Within rVV10, ordered GeSe$_{0.5}$Te$_{0.5}$ (space group R3m, No. 160) is found to have a volume of 28 Å³ per atom.
Ti3Ag (space group Pm-3n) (-3% biaxial strain in the (001) plane) was studied in HISS, where its density of states within about 0.2 eV of the Fermi level equals 0.626 states/eV per atom, its energy relative to the unstrained cell equals 21.72 meV/atom and its mean in-plane stress, positive in tension equals -8.159 GPa.
molybdenum sulfide (MoS$_{2}$) (space group R$\bar{3}$m, No. 166) (keeping the HfS$_{2}$ lattice) was studied in rVV10 (remark: doubtful), where its density of states within about 0.2 eV of the Fermi level equals 0.956 states/eV per atom and its largest spin moment on one atom equals 1.603 μB.
pyrochlore Lu$_{2}$V$_{2}$O$_{7}$ (uniaxial strain ε = +1.2% along [110]) was studied in DFT-PBEsol, where its volume equals 11 Å³ per atom.
titanium hafnium boride (TiHf$_{2}$B$_{6}$) (space group P6/mmm, No. 191) was studied in DFT-r2SCAN, where its resistivity at 300 K equals 6 μΩ cm.
Within PET-OMAD-S+D3(BJ) (machine-learned potential), CdSbI (space group P21/m) (remark: doubtful) is found to have a formation energy of -0.4 eV per atom.
Within PBEsol+DMFT, Ti$_{4}$CN$_{2}$ (space group I$\bar{4}$m2, No. 119) is found to have a largest lasting moment of a d shell in the paramagnet of 0.183 μB, a largest instantaneous moment of a d shell of 1.549 μB and a mass enhancement of the quasiparticles of 1.216.
Within DFT-r2SCAN, KPS (space group P21/m) is found to have a density of 2.075 g/cm³, a mean distance to the nearest neighbour of 2.405 Å, a lattice constant a of 6.323 Å, a lattice constant b of 3.703 Å, a lattice constant c of 7.143 Å and a β of the conventional cell of 102.2 °.
Within B3LYP, MgCd3Hg2S6 (space group P3m1) (+1.6% uniaxial strain along [11-20]) is found to have a volume of 26 Å³ per atom.
the Y-Ni-Au compound Y$_{3}$Ni$_{2}$Au (space group P4/mmm, No. 123) was studied in DFT-HSE06, where its formation energy equals -0.5 eV per atom.
Within SevenNet-0 (machine-learned potential), the Mg-Nb-Ir compound Mg$_{3}$NbIr$_{4}$ (space group P4/mmm, No. 123) is found to have an elastic constant C44 of 51.95 GPa, a Poisson's ratio (Hill average) of 0.402, a longitudinal speed of sound in a polycrystal of 4.218 km/s, a transverse speed of sound in a polycrystal of 1.709 km/s and an elastic Debye temperature of 229.6 K.
the Rh-Ir-Cu compound RhIrCu$_{4}$ (space group P4/mmm, No. 123) was studied in PET-OMAD-S (machine-learned potential) (remark: without LO-TO splitting), where its highest zone-center phonon frequency equals 252 cm⁻¹.
Within DFT-PBEsol, Ga$_{6}$N$_{5}$As (space group P31m, No. 157) is found to have a hole mass (harmonic mean over directions) of 0.338 m_e, a shear modulus (Hill average) of 86.55 GPa, a Young's modulus (Hill average) of 218.9 GPa, an elastic constant C11 of 277.4 GPa and an elastic constant C12 of 102.5 GPa.
When CdGeAs2 (I-42d) is measured, the highest zone-centre phonon is 273.7 cm⁻¹ (room-temperature micro-Raman). Within DFT-r2SCAN, chalcopyrite CdGeAs$_{2}$ (remark: without LO-TO splitting) is found to have a highest zone-center phonon frequency of 262 cm⁻¹.
zinc-blende CdTe (space group F$\bar{4}$3m, No. 216) ([001]–[110] shear strain: +4.5%) was studied in DFT-HSE06, where its mean distance to the nearest neighbour equals 2.829 Å, its shortest distance from Te to its first shell of neighbours equals 2.829 Å and its longest distance from Te to its first shell of neighbours equals 2.857 Å.
Within DFT-r2SCAN, Sr$_{2}$InO$_{3}$F (space group P4/nmm, No. 129) is found to have a formation energy of -2.8 eV per atom.